ScGe2SbTe5 (space group P3m1), (0001) plane strained biaxially by +2% by rev-vdW-DF2 -> lattice constant a 4.299 Å, lattice constant c 16.77 Å, volumetric mass density 5.877 g/cm3, avg. NN distance rNN 2.950 Å, minimum first-shell distance around Sc 2.907 Å, longest Sc–X distance (X = first-shell neighbor) 3.033 Å
AlB2N3 (space group C2/m) by rev-vdW-DF2 -> lattice constant a 13.52 Å, cell length b 2.663 Å, lattice constant c 8.354 Å, volumetric mass density 2.422 g/cm3, avg. NN distance rNN 1.499 Å, conventional unit cell angle β 124.3 degrees
W3MoS8 (space group R3m), (0001) plane strained biaxially by -2.25% by PBE+D3(BJ) -> lattice constant a 6.171 Å, lattice constant c 18.28 Å, volumetric mass density 7.471 g/cm3, avg. NN distance rNN 2.391 Å, minimum first-shell distance around S 2.390 Å, longest S–X distance (X = first-shell neighbor) 2.396 Å
novgorodovaite (CaCH2O3Cl), (001) plane strained biaxially by -2% by DFT-r2SCAN -> lattice constant a 9.611 Å, cell length b 7.181 Å, lattice constant c 6.877 Å, volumetric mass density 2.487 g/cm3, avg. NN distance rNN 1.402 Å, minimum first-shell distance around C 1.258 Å; vs measured: CaCH2O3Cl (C2/m): b = 7.38 Å (single crystal, 297 K, single-crystal X-ray diffraction, on the paper's own axes)
InY3N4 (space group I4/mmm) by DFT-PBEsol -> lattice constant a 4.821 Å, lattice constant c 9.607 Å, volumetric mass density 6.508 g/cm3, avg. NN distance rNN 2.387 Å
AlGa6P2As5 (space group Cm), uniaxial strain ∥ [100]: +0.5% by DFT-PBE -> lattice constant a 17.56 Å, cell length b 4.011 Å, lattice constant c 9.823 Å, volumetric mass density 4.569 g/cm3, avg. NN distance rNN 2.437 Å, minimum first-shell distance around Al 2.394 Å
Pb2GeSi5 (space group Cm) by DFT-r2SCAN -> lattice constant a 8.168 Å, cell length b 8.270 Å, lattice constant c 5.834 Å, volumetric mass density 5.288 g/cm3, avg. NN distance rNN 2.469 Å, conventional unit cell angle β 90.55 degrees
Al3Cu2Ag2 (space group I4mm), (001) plane strained biaxially by +1% by DFT-r2SCAN -> lattice constant a 3.208 Å, lattice constant c 19.92 Å, volumetric mass density 6.868 g/cm3, avg. NN distance rNN 2.589 Å, minimum first-shell distance around Cu 2.478 Å, longest Cu–X distance (X = first-shell neighbor) 2.767 Å
GaInO3 (space group C2/m) by DFT-PBEsol -> lattice constant a 11.23 Å, cell length b 3.151 Å, lattice constant c 6.758 Å, volumetric mass density 6.668 g/cm3, avg. NN distance rNN 1.972 Å, conventional unit cell angle β 104.3 degrees
AgIn (space group P-6m2), +1.5% biaxial strain in the (0001) plane by DFT-PBEsol -> lattice constant a 3.212 Å, lattice constant c 4.532 Å, volumetric mass density 9.131 g/cm3, avg. NN distance rNN 2.928 Å, minimum first-shell distance around In 2.928 Å, longest In–X distance (X = first-shell neighbor) 3.212 Å
TaSiC2 (space group P63mc), +3.6% biaxial strain in the (0001) plane by DFT-PBEsol -> lattice constant a 3.321 Å, lattice constant c 10.67 Å, volumetric mass density 7.598 g/cm3, avg. NN distance rNN 1.981 Å, minimum first-shell distance around Si 1.945 Å, longest Si–X distance (X = first-shell neighbor) 1.974 Å
Sc7InN8 (space group P2/m), +1.5% biaxial strain in the (001) plane by DFT-PBE -> lattice constant a 5.647 Å, cell length b 3.265 Å, lattice constant c 10.57 Å, volumetric mass density 4.684 g/cm3, avg. NN distance rNN 2.267 Å, minimum first-shell distance around N 2.229 Å
Cu3ScSe3 (space group R-3), (0001) plane strained biaxially by +3% by DFT-r2SCAN -> lattice constant a 7.022 Å, lattice constant c 18.96 Å, volumetric mass density 5.813 g/cm3, avg. NN distance rNN 2.467 Å, minimum first-shell distance around Sc 2.756 Å, longest Sc–X distance (X = first-shell neighbor) 2.774 Å; vs measured: unstrained Cu3ScSe3 (trigonal, Cu2Gd2/3Se2 type): density 6.34 g/cm³ (X-ray)
Mg (space group I4/mmm) by DFT-PBEsol (remark: doubtful) -> lattice constant a 3.658 Å, lattice constant c 3.346 Å
chalcopyrite silver aluminium telluride, (001) plane strained biaxially by +1.5% by DFT-PBE -> lattice constant a 6.505 Å, lattice constant c 12.00 Å, volumetric mass density 5.101 g/cm3, avg. NN distance rNN 2.707 Å, minimum first-shell distance around Te 2.666 Å, longest Te–X distance (X = first-shell neighbor) 2.830 Å; vs measured: unstrained AgAlTe2 (chalcopyrite, I-42d): a = 6.29, c = 11.83 Å
cubic Laves phase W2Hf, uniaxial strain ∥ [111]: +1% by DFT-PBE -> lattice constant a 7.629 Å, volumetric mass density 16.34 g/cm3, avg. NN distance rNN 2.844 Å, minimum first-shell distance around Hf 3.150 Å, longest Hf–X distance (X = first-shell neighbor) 3.331 Å, average strain perpendicular to the loading direction -0.292 %; vs measured: unstrained W2Hf (Cu2Mg type, Fd-3m): density 17.03 g/cm³; unstrained W2Hf (MgCu2 type, Fd-3m): a = 7.594 Å
Cr4Pd2B (space group Fd-3m) by DFT-PBE -> lattice constant a 11.26 Å
V2MnAg6F18 (space group P-1) by PBE+U -> lattice constant a 4.985 Å, cell length b 9.842 Å, lattice constant c 10.03 Å
SnGeS4, sheet by DFT-PBE -> lattice constant a 3.569 Å, cell length b 6.198 Å, avg. NN distance rNN 2.474 Å, vertical height h between the lowest and highest atoms 2.909 Å, minimum first-shell distance around S 2.445 Å, longest S–X distance (X = first-shell neighbor) 2.576 Å
Hf2V2CN3 (space group C2/m), +1% biaxial strain in the (100) plane by DFT-r2SCAN -> lattice constant a 10.24 Å, cell length b 3.125 Å, lattice constant c 5.360 Å, volumetric mass density 10.07 g/cm3, avg. NN distance rNN 2.085 Å, minimum first-shell distance around V 2.017 Å
CrNbN2 (space group Pmm2) by DFT-PBEsol -> lattice constant a 2.734 Å, cell length b 2.808 Å, lattice constant c 4.838 Å, volumetric mass density 7.732 g/cm3, avg. NN distance rNN 2.098 Å, minimum first-shell distance around N 2.075 Å
AgCu4 (space group C2/m), +2% biaxial strain in the (100) plane by DFT-r2SCAN -> lattice constant a 9.056 Å, cell length b 2.734 Å, lattice constant c 6.577 Å, volumetric mass density 9.413 g/cm3, avg. NN distance rNN 2.517 Å, minimum first-shell distance around Ag 2.667 Å
AgNb (space group P4/mmm) by DFT-PBEsol -> lattice constant a 2.743 Å, lattice constant c 4.469 Å, volumetric mass density 9.917 g/cm3, avg. NN distance rNN 2.743 Å, minimum first-shell distance around Ag 2.743 Å, longest Ag–X distance (X = first-shell neighbor) 2.959 Å
Co2SrP2O8 (space group P-1) by PBE+U -> lattice constant a 5.079 Å, cell length b 8.729 Å, lattice constant c 9.403 Å; vs measured: a = 5.014, b = 8.639 Å (on the paper's own axes)